Computed values

PBE+D3(BJ) gives monoclinic BiSbS3 (space group P2_1/m, monoclinic) a calculated density of 5.721 g/cc, a mean NN distance of 2.666 Å, a lattice parameter along the a axis of 6.902 Å, a lattice parameter b of 3.945 Å, a length of lattice vector c of 9.389 Å and a conventional-cell β of 104.2 deg. PET-MAD-S 1.6 (machine-learned potential) gives rhombohedral ordered Ta0.25Nb0.75N (space group R-3m, rhombohedral) a V/N of 10.8 Å³/atom. Tersoff (force field) predicts that GaN (-1.5% equibiaxial strain in (11-20)) has an E_strain of 6.037 meV atom⁻¹ and an average in-plane normal stress (+ tensile, − compressive) of -5.727 GPa. GGA-PBEsol predicts that Ge3Sn2SiN8 (space group Pm) (+3% uniaxial strain along [100]) (remark: doubtful) has a hole effective mass (harmonic mean over directions) of 1.805 m₀. GGA-PBEsol gives hcp Cd (4 GPa) (remark: without LO-TO splitting) a maximum zone-center phonon frequency (no LO-TO splitting) of 128 cm⁻¹. Experimentally, SnSe2 (P-3m1) has a volume of 25.73 Å³/atom (diffraction). optB88-vdW predicts that 1T-SnSe2 has a V/N of 27.3 Å³/atom. r²SCAN gives tetragonal ZrBaO3 (space group P4mm, tetragonal) (using the PbZrO3 cell parameters) a mean NN distance of 2.254 Å and an average Ba-site bond length (4 nearest neighbors) of 2.926 Å. PET-OMAD-S (machine-learned potential) gives hexagonal HfTaC2 (space group P-6m2, hexagonal) a bulk elastic modulus of 264 GPa.